Computed values

Experiment gives Mg1 O1 (Fm-3m) a band gap of 7.77 eV (reflectance). According to r2SCAN0, Mg1 O1 [I4/mcm] has a theoretical band gap of 5.84 eV.
According to r²SCAN, an In1 Mg2 Pt1(10-10) slab [P6_3/mmc] has a surface energy per unit area of 1.12 J m-2.
At the HSEsol level, GdAg8Hg16Ga7S32 [P-42m] shows a formation energy of -0.49 eV per atom.
When BeSiN2 (Pna21) is measured, the density is 3.24 g/cm³ (298 K, X-ray). According to r²SCAN, wurtzite-derived BeSiN2 has a D_calc of 3.24 g/cc, a decomposition energy (negative if stable) of -145 meV atom⁻¹ and an E_coh of 5.90 eV per atom.
At the r2SCAN+U level, a Cu1 O3 Si1(100) slab [P2/m] shows a valence band maximum below the vacuum level of 6.72 eV.
According to HSE, Cd1 P2 Si1 [Pna2_1] (carriers: holes) has a minimum effective mass of holes over all directions at the HSE06 level of 0.23 mₑ, a HSE06 hole effective mass along the heaviest direction of 1.43 mₑ, an assured HSE06 hole DOS effective mass of 0.66 mₑ, a hole Fermi surface complexity factor (HSE06) of 1.5, an assured HSE06 complexity factor for holes of 1.5 and a minimum same-k energy spacing between the topmost valence band and the next near the valence band maximum in HSE06 of 0.13 eV.
At the GGA-PBEsol level, La2 Ni2 S1 [R-3m] shows a bulk modulus K of 88 GPa.
According to HSE, Mo6 Nb11 O48 Re1 [P1] has a formation energy of -2.36 eV per atom.